First-principles data

K<sub>2</sub>CuNbS<sub>4</sub> (Fddd) by r2SCANh → theoretical direct band gap 3.10 eV
Bi7O5F11 (C2), on the r2SCAN structure by G0W0@HSE06 → theoretical energy band gap 6.43 eV; vs experiment: band gap = 4.05 eV (UV-vis diffuse reflectance)
SmBiW2O9 (Pnma) by rVV10 → enthalpy of formation -2.50 eV/atom
BaV<sub>2</sub>O<sub>6</sub>·H<sub>2</sub>O (P2<sub>1</sub>2<sub>1</sub>2<sub>1</sub>) by LDA, Reuss's bound, as under hydrostatic pressure → bulk modulus 36 GPa